1. CrCo5 (010) surface in Cm, t_film = 4.9 Å: PBEsol ⟨dNN⟩ 2.306 angstrom, height difference between the highest and lowest nuclei in the film 3.573 angstrom, shortest nearest-neighbor distance 2.131 angstrom
2. BaSc2As2 (101) surface in I4/mmm, t_film = 4.2 Å: vdW-DF-cx work function 2.46 eV
3. ordered Mg0.75Zn0.25Se in P-43m: r2SCAN a 5.878 angstrom
4. Na2PtS2 in Cmc2_1: PBEsol calculated widest gap in the density of states around EF 1.088 eV, calculated occupied-unoccupied gap 1.088 eV
5. SrBiCuS2Te in Cmcm: r2SCAN density 5.716 g/cc, ⟨dNN⟩ 2.599 angstrom, a 4.109 angstrom, lattice constant b 13.88 angstrom, c-axis lattice parameter 11.25 angstrom, mean interatomic distance between tellurium and its 2 nearest neighbouring atoms 2.667 angstrom
6. InGa2PAs2 in Cm: HSE06 calculated widest gap in the density of states around EF 1.165 eV, calculated occupied-unoccupied gap 1.165 eV
7. rock salt indium arsenide in Fm-3m: PBEsol volume per atom 22.5 Å^3/atom; vs expt.: InAs (F-43m): volume = 27.79 Å³/atom (diffraction)
8. MgIrGe (100) surface in P4/nmm, t_film = 10.2 Å: HSE12 (remark: doubtful: it includes the strain energy of another functional's geometry) surface formation energy 1.41 J m-2
9. ordered YTe0.5S0.5 in R3m: vdW-DF-cx (remark: doubtful: the average over energy may be far from the value at the Fermi level itself, and can even change the other way) density of states within about 0.4 eV of the Fermi energy 0.316 states/eV per atom
10. InAl4As3Sb2 in Imm2: mTASK calculated lowest direct band-gap energy E_dir 2.113 eV
11. Sr2ZnNBi in P2_1/m: SCAN+rVV10 (remark: doubtful: the gap is so narrow that the bands may be inverted) harmonic average of the effective mass of holes over crystal directions 0.054 m_0
12. Cd4HgSeTe4 in Imm2: MS1 harmonic average of the effective mass of holes over crystal directions 0.150 m_0
13. In2AlP3 in Cmc21, (010) surface, 10.5 Å film: HSE12s ionization potential (IP) 5.53 eV
14. Al5Se8 in F-43m, (001) surface, 10.4 Å film: PBEsol density of states within about 0.2 eV of the Fermi energy 0.349 states/eV per atom
15. CaLaZn in I4mm: HISS density of states within about 0.4 eV of the Fermi energy 0.796 states/eV per atom
16. Ca4Zr3TaN8 in R-3m: OFR2 density of states within about 0.4 eV of the Fermi energy 0.135 states/eV per atom
17. AuAg (001) surface in Imma, t_film = 14.2 Å: EAM (force field) surface formation energy 1.04 J m-2
18. FeNi5 in P4/mmm, (110) surface, 6.9 Å film: LDA total magnetic moment per atom 0.99 μB per atom
19. MnFe3Co3Pt in P4mm: PBEsol (remark: not the ground state) density of states within about 0.4 eV of the Fermi energy 1.295 states/eV per atom, spin polarisation near the Fermi level -2.58 %, largest atomic spin magnetic moment 2.931 Bohr magnetons
20. chalcopyrite copper gallium telluride in I-42d, Se_Cu, substituted fraction x = 1/16: N12 (remark: doubtful: it includes the strain energy of another functional's geometry) substitution energy 1.88 eV
21. CdI2-type hafnium ditelluride, Nb_Hf, substituted fraction x = 1/9: SOGGA (remark: doubtful: it includes the strain energy of another functional's geometry) substitution energy 1.23 eV
22. Mo3VTeSSe6 in Pm: LDA density of states within about 0.4 eV of the Fermi energy 0.380 states/eV per atom
23. SrBeAsH in P3m1, V_As[0], 36-atom simulation cell: LDA (remark: doubtful) total magnetic moment per cell 0.009 Bohr magnetons, largest atomic spin magnetic moment 0.000 Bohr magnetons
24. KAgReBr5Cl in P1: HSE06 (remark: doubtful) calculated band gap 2.40 eV